Computed values

[HSE06] rutile (titania): V/N = 10.3 Å³/atom; vs experimental value: volume 10.41 Å³/atom (diffraction)
[HSE06] KOH (P21/c): V/N = 14.2 Å³/atom; vs experimental value: volume 14.04 Å³/atom (diffraction)
[r2SCAN+rVV10] monoclinic Fr2SnBi2 (C2/m): V/N = 44.7 Å³/atom
[HSE06] tetragonal SrZnF4 (I4_1/a): V/N = 14.7 Å³/atom; vs experimental value: volume 14.42 Å³/atom (diffraction)